DFT results

crystal, symmetry, case, method, remark, result, experiment
GaSbSe2Te, -, "sheet, +3% biaxial strain in its plane", DFT (PBE), -, E(ε) − E(0) 12.41 meV/atom; average in-plane stress (tensile positive) 2.300 N/m, -
Ga3NP2, P3m1, -, PET-OMat-S (machine-learned potential), -, E_form -0.24 eV per atom, -
SnHfO4, F-43m, -, DFT (PBEsol), without LO-TO splitting, highest-frequency Γ mode without LO–TO splitting 962 1/cm, -
Al2CoRh, Fm-3m, -, DFT (PBEsol), -, density of states N(E) averaged over approximately EF ± 0.2 eV 0.401 states/eV per atom; average Fermi velocity 3.749 10⁵ m/s, -
CoFe, Cmm2, "+4.5% (010) biaxial strain, out-of-plane dimension fixed", DFT (PBEsol), -, DOS at the Fermi level 1.080 states/eV per atom; electron spin polarization in an energy window around EF -66.47 %; largest local magnetic moment (spin contribution) 2.619 μ_B; mean in-plane normal stress in the tension-positive convention 18.21 GPa, "unstrained CoFe (ordered CsCl type, Pm-3m): ordered moment = 3.05 μB (for Fe, approximate)"
anti-CdCl2-type dicesium oxide, R-3m, "biaxial ε∥ = -1.2%, (0001) plane", HSE06@PBE, -, theoretical bandgap energy 2.31 eV, Cs2O (R-3m): band gap = 2.0 eV (n-type)
cubic Mn3Ga, Fm-3m, spins ferromagnetic, DFT (PBEsol), -, E_form -0.02 eV per atom, -
Co2NiPtSi4, Pm, -, GFN1-xTB (tight binding), doubtful: it relaxed to a cell whose proportions differ from the given one's by over 8%, lowest ω_opt(Γ) (< 0 if imaginary) 89.27 1/cm, -
HfMo2S8W, P-6m2, -, GFN1-xTB (tight binding), doubtful: it relaxed to a cell whose proportions differ from the given one's by over 8%, compression modulus 55 GPa, -
TiN, P-6m2, -, DFT (PBEsol), -, crystal density 5.376 g/cc; average nearest-neighbor distance ⟨dNN⟩ 2.130 Å; cell length a 2.872 Å; lattice constant c 2.675 Å; shortest interatomic distance involving Ti 2.130 Å, "TiN (face-centred cubic, Fm-3m): density = 5.43 g/cm³"
AsB3O6, C2, [001] axis strained uniaxially by +2%, DFT (LDA), -, average volume per atom 10.5 Å³/atom, -
wurtzite aluminium nitride, P63mc, "biaxial ε∥ = +1%, (10-10) plane", GW (G0W0 from PBE), -, theoretical bandgap energy 5.51 eV, "unstrained AlN (adamantine, P63mc): band gap = 6.2 eV (300 K)"
h-FeLuO3, P63cm, [0001] axis strained uniaxially by -2.4%, RPBE, -, theoretical bandgap energy 0.00 eV, "FeLuO3 (hexagonal, P63cm): band gap = 2.0 eV (film, optical transmittance)"
MgVPI, P4/mmm, -, DFT (r2SCAN), doubtful: it includes the strain energy of another functional's geometry, E_form -0.32 eV per atom, -
Bi4SnTe7, P-3m1, -, r²SCAN+rVV10, -, theoretical minimum vertical band gap 0.516 eV, -
In2N5Sc2Y, R-3m, "biaxial ε∥ = +0.5%, (11-20) plane", DFT (PBEsol), -, average volume per atom 12.4 Å³/atom, -
cubic potassium chlorostannate, -, "biaxial ε∥ = +2.25%, (001) plane", DFT (PBE), -, lowest ω_opt(Γ) (< 0 if imaginary) -43.64 1/cm, -
Co2Fe2Ni3Pt, P4mm, "uniaxially strained by -3% along [001], zero transverse strain", DFT (PBE), -, magnetization M 1.39 μB/atom, -
InN2Tl, Cm, -, AM05, -, average volume per atom 16.5 Å³/atom, -
CoO6Sn2Sr, C2/c, -, PBE+U, -, E_form -2.15 eV per atom, -
BaN2Ni2O8, R-3, -, PW91, -, theoretical bandgap energy 1.34 eV, -
M-type LuTaO4, C2/c, -1% biaxial strain in the (010) plane, AM05, -, theoretical bandgap energy 3.88 eV, -
Al2AsP, R3m, -, PBE+SOC, -, electron effective mass 0.33 m₀, -
MnPtSb, P-43m, -, DFT (PBEsol), -, crystal density 10.37 g/cc; average nearest-neighbor distance ⟨dNN⟩ 2.645 Å; cell length a 6.198 Å, "MnPtSb (C1b, F-43m): density = 10.38 g/cm³ (slowly cooled from 850 C, ordered)"